HfZnGa2 (P4/mmm) by MACE-MPA-0 (machine-learned potential) => softest optical mode frequency at q = 0 (negative if unstable) 105.6 cm^-1
CuInSb (Fmmm) by DFT-r2SCAN => softest optical mode frequency at q = 0 (negative if unstable) 45.22 cm^-1
Ti2Ru3Al (P4/mmm) by SevenNet-l3i5 (machine-learned potential) => softest optical mode frequency at q = 0 (negative if unstable) 101.6 cm^-1
LuYO4 (Cm) by DFT-PBEsol => softest optical mode frequency at q = 0 (negative if unstable) 120.2 cm^-1, average high-frequency dielectric constant 4.284, isotropic average of the lattice thermal conductivity tensor at 300 K 14.74 W m-1 K-1, isotropic average of the lattice thermal conductivity tensor at 300 K in the absence of isotopic disorder 14.74 W m-1 K-1, long-wavelength index of refraction (isotropic average) 2.070
α2-Ti3Ga by DFT-r2SCAN => softest optical mode frequency at q = 0 (negative if unstable) 142.3 cm^-1
InAlB2Sb4 (Pmm2) by DFT-PBEsol => softest optical mode frequency at q = 0 (negative if unstable) 34.40 cm^-1
gamma-Ge3N4 (Fd-3m), -2% uniaxial strain along [001] by DFT-PBEsol => softest optical mode frequency at q = 0 (negative if unstable) 141.1 cm^-1
TiS2 (titanium disulphide) (P4_2/mnm), P = 6 GPa by DFT-r2SCAN => softest optical mode frequency at q = 0 (negative if unstable) -28.16 cm^-1
PtAu3 (C2/m), (001) plane strained biaxially by -2.4% by EAM (force field) => softest optical mode frequency at q = 0 (negative if unstable) 55.29 cm^-1
SnTeS4 (P2/m) by PET-MAD-S 1.6+D3(BJ) (machine-learned potential) => softest optical mode frequency at q = 0 (negative if unstable) 73.81 cm^-1
HfZr3CN3 (Pm-3m) by DFT-HSE06 => softest optical mode frequency at q = 0 (negative if unstable) 170.5 cm^-1
Li2CaSiSe4 (I-4) by PET-MAD-S 1.6 (machine-learned potential) => softest optical mode frequency at q = 0 (negative if unstable) 56.67 cm^-1
AlB2-type CrB2 (P6/mmm), +0.75% shear strain between [1-100] and [11-20] by MACE-MPA-0 (machine-learned potential) => softest optical mode frequency at q = 0 (negative if unstable) 372.7 cm^-1
emplectite CuBiS2, P = 1.5 GPa by DFT-PBEsol => softest optical mode frequency at q = 0 (negative if unstable) 24.42 cm^-1, isotropic average of the lattice thermal conductivity tensor at 300 K 2.930 W m-1 K-1, isotropic average of the lattice thermal conductivity tensor at 300 K in the absence of isotopic disorder 2.937 W m-1 K-1 [experiment: CuBiS2 (Pnma) at ambient pressure: thermal conductivity 0.5 W/(m K) (300 K)]
ZrNi2P2 (I4/mmm), (100) plane strained biaxially by -0.5% by DFT-r2SCAN => softest optical mode frequency at q = 0 (negative if unstable) 151.1 cm^-1
ordered ZnS0.5Se0.5 (I-42d), (110) plane strained biaxially by +0.5% by DFT-PBEsol => softest optical mode frequency at q = 0 (negative if unstable) 76.31 cm^-1
BaAsF (Cmcm), -1% biaxial strain in the (001) plane by DFT-HSE06 => softest optical mode frequency at q = 0 (negative if unstable) 74.48 cm^-1
ordered SnS0.5Te0.5 (Pmn2_1), using the Ge2STe cell parameters by r2SCAN+rVV10 => softest optical mode frequency at q = 0 (negative if unstable) 32.02 cm^-1
MgZr3 (I4/mmm), (001) plane strained biaxially by -1.5% by EAM (force field) => softest optical mode frequency at q = 0 (negative if unstable) 129.7 cm^-1
NSe2 (Im-3) by DFT (LDA) => softest optical mode frequency at q = 0 (negative if unstable) -59.52 cm^-1
TiMnRhSi (F-43m) by DFT (LDA) => softest optical mode frequency at q = 0 (negative if unstable) 267.3 cm^-1
MgAuZn2 (I-4m2) by PET-OMat-S (machine-learned potential) => softest optical mode frequency at q = 0 (negative if unstable) 94.79 cm^-1
MgLaAg2Cu2 (P-3m1) by PET-MAD-S 1.6 (machine-learned potential) => softest optical mode frequency at q = 0 (negative if unstable) 63.44 cm^-1
Fe3Si (Fm-3m), -1.6% uniaxial strain along [001] by DFT-r2SCAN => softest optical mode frequency at q = 0 (negative if unstable) 237.0 cm^-1
RuWO5 (Amm2) by MACE-MPA-0 (machine-learned potential) => softest optical mode frequency at q = 0 (negative if unstable) 86.43 cm^-1
ZrTiAs (I4/mmm), P = 15 GPa by DFT-PBEsol => softest optical mode frequency at q = 0 (negative if unstable) 131.2 cm^-1
Ca2RhNi2 (Immm) by DFT-PBEsol => softest optical mode frequency at q = 0 (negative if unstable) 116.7 cm^-1, total EPC strength λ 0.130, mean free path of electrons at 300 K 17.35 nm
Ca4Cu4SbAs3 (I4mm), P = 10 GPa by PET-OMat-S (machine-learned potential) => softest optical mode frequency at q = 0 (negative if unstable) 70.20 cm^-1
YCuSn (P63mc), on the lattice of ZrCuSn by DFT-r2SCAN => softest optical mode frequency at q = 0 (negative if unstable) 123.4 cm^-1
B2 PdAl (Pm-3m), +3.38% shear strain between [110] and [001] by MEAM (force field) => softest optical mode frequency at q = 0 (negative if unstable) 239.1 cm^-1
Al3P2As (Imm2) by DFT (LDA) => softest optical mode frequency at q = 0 (negative if unstable) 107.5 cm^-1
Ta2W3C2N3 (P3m1) by PET-OMAD-S (machine-learned potential) => softest optical mode frequency at q = 0 (negative if unstable) 71.59 cm^-1